## YbPO4 [I41/amd]
optB88-vdW results
cell parameter a: 6.874 angstrom
unit-cell parameter c: 6.051 angstrom
observed: a = 6.816, c = 5.966 Å (tetragonal)

## hexagonal CdSe
SCAN results
cell parameter a: 4.328 angstrom
unit-cell parameter c: 7.054 angstrom
observed: a = 4.3, c = 7.01 Å (wurtzite, 300 K)

## K2FeGe3Se8 [P21]
HSE06+D3 results
remark: D3 may have made this false
cell parameter a: 7.322 angstrom
lattice constant b: 12.028 angstrom
unit-cell parameter c: 17.431 angstrom
angle β between lattice vectors a and c: 97.52 °

## monoclinic Na₂O₇Ti₃ [P2₁/m, monoclinic]
HSE06+D3 results
cell parameter a: 8.423 angstrom
lattice constant b: 3.755 angstrom
unit-cell parameter c: 9.020 angstrom
angle β between lattice vectors a and c: 101.78 °

## forsterite (Mg₂O₄Si)
vdW-DF2 results
cell parameter a: 10.389 angstrom
lattice constant b: 6.083 angstrom
unit-cell parameter c: 4.840 angstrom
observed: a = 10.201, b = 5.984, c = 4.755 Å (diffraction, on the paper's own axes)

## CeB6 [Pm-3m]
LAK results
cell parameter a: 4.153 angstrom
observed: a = 4.14 Å (cubic)

## NaCl-type HRb
AM05 results
cell parameter a: 6.032 angstrom
observed: a = 6.036 Å (X-ray powder diffraction)

## monoclinic Ni₃Sn₄ [C2/m, monoclinic]
revPBE+D3 results
remark: D3 may have made this false
cell parameter a: 12.096 angstrom
lattice constant b: 4.028 angstrom
unit-cell parameter c: 5.197 angstrom
angle β between lattice vectors a and c: 105.47 °
observed: a = 12.214, b = 4.06, c = 5.219 Å (diffraction, on the paper's own axes)